PBE gives ordered InSb0.5As0.5 (space group P-4m2) (remark: doubtful) a mass density of 5.362 g/cc.
PBEsol gives the sodium potassium thallium fluoride Na2KTlF6 (space group Fm-3m) a mass density of 3.474 g/cc, a mean nearest-neighbour (NN) spacing of 2.399 angstrom, a unit cell dimension a of 9.171 angstrom and a mean distance d_avg of the 6 nearest atoms from the Tl site of 2.153 angstrom.
PBE gives the strontium ruthenium arsenide SrRu2As2 (space group I4/mmm) a mass density of 7.268 g/cc, a mean nearest-neighbour (NN) spacing of 2.625 angstrom, a unit cell dimension a of 4.207 angstrom and a mean distance d_avg of the 4 nearest atoms from the Ru site of 2.436 angstrom. In the lab, it shows a = 4.171, c = 11.184 Å (ThCr2Si2-type tetragonal, powder XRD).
PBEsol gives the lutetium scandium nitride LuSc4N5 (space group I4/m) a mass density of 6.126 g/cc, a mean nearest-neighbour (NN) spacing of 2.221 angstrom, a unit cell dimension a of 7.137 angstrom, a lattice constant c of 4.522 angstrom and a mean distance d_avg of the 6 nearest atoms from the Lu site of 2.283 angstrom.
PBEsol gives the Co-Ni-V compound Co3NiV8 (space group Pm-3m) a mass density of 6.456 g/cc, a mean nearest-neighbour (NN) spacing of 2.372 angstrom, a unit cell dimension a of 5.489 angstrom and a mean distance d_avg of the 4 nearest atoms from the V site of 2.377 angstrom.
PBEsol gives Al3Ca3LaO12Ta (space group Amm2) a mass density of 5.373 g/cc, a mean nearest-neighbour (NN) spacing of 2.002 angstrom, a unit cell dimension a of 3.832 angstrom, a lattice constant b of 10.69 angstrom, a lattice constant c of 10.76 angstrom and a mean distance d_avg of the 12 nearest atoms from the Ca site of 2.704 angstrom.
PBE predicts that cubic disodium sulfide has a mass density of 1.835 g/cc, a mean nearest-neighbour (NN) spacing of 2.841 angstrom, a unit cell dimension a of 6.561 angstrom and a shortest Na nearest-neighbor distance of 2.841 angstrom. When it is measured, the density is 1.86 g/cm³ (298 K) and a = 6.526 Å (antifluorite).
PBE+D3(BJ) predicts that AuMg3 (space group P63/mmc) has a mass density of 6.111 g/cc, a mean nearest-neighbour (NN) spacing of 2.901 angstrom, a unit cell dimension a of 5.979 angstrom, a lattice constant c of 4.738 angstrom and a mean distance d_avg of the 12 nearest atoms from the Mg site of 2.965 angstrom. In experiments on AuMg3 (P63/mmc), a = 4.63, c = 8.44 Å (DO_18).